Calculated properties

compound & symmetry & case & theory & remark & atomic volume [Å³/atom] & experimental value \\
\hline
monoclinic Zr$_2$CoCu & #6 & - & EAM (force field) & doubtful: it relaxed to a cell whose proportions differ from the given one's by over 8% & 16 & - \\
hexagonal NiPt & #187 & uniaxial strain ∥ [0001]: +1.2% & PBEsol & - & 13 & - \\
cubic FeIrMn$_2$ & #225 & uniaxial strain ∥ [001]: +0.5% & PBE & - & 13 & - \\
tetragonal Ca$_2$MnMoSb$_4$ & #115 & P = 6 GPa & PBE & doubtful & 23 & - \\
trigonal C$_5$Si$_7$ & #156 & - & PBE & - & 12 & - \\
rhombohedral Ba$_2$BiTaO$_6$ & - & - & PET-MAD-S 1.6 (machine-learned potential) & - & 16 & - \\
tetragonal MoFePtNi & #99 & - & PBE & - & 14 & - \\
monoclinic ZrMo$_5$N$_6$ & #12 & under biaxial strain of +0.8% in the (001) plane & r2SCAN & - & 10 & - \\
KGaSiO4 & P63 & - & LDA & - & 14 & - \\
HgZn3S4 & Pm & +1% biaxial strain in the (010) plane & PBEsol & - & 21 & - \\
trigonal ordered Sn$_{0.25}$Si$_{0.25}$Ge$_{0.5}$ & #156 & - & MACE-MPA-0 (machine-learned potential) & - & 25 & - \\
Ni2Si & Pnma & +2% uniaxial strain along [100] & PET-OMat-S (machine-learned potential) & - & 11 & unstrained Ni2Si (Pnma): volume = 10.92 Å³/atom (diffraction) \\
cubic BaSn$_3$ & #221 & - & WC & - & 29 & BaSn3 (P63/mmc): volume = 30.93 Å³/atom (120 K, diffraction) \\
olivine LiFePO$_4$ & - & - & PET-OMat-S (machine-learned potential) & not the ground state & 11 & volume = 10.41 Å³/atom (293 K, diffraction) \\
rhombohedral Cs$_2$CdS$_2$O$_6$ & #166 & P = 1.5 GPa & MACE-MPA-0+D3(BJ) (machine-learned potential) & - & 18 & - \\
PdCuSn2 & Pnnm & - & PBEsol & - & 19 & - \\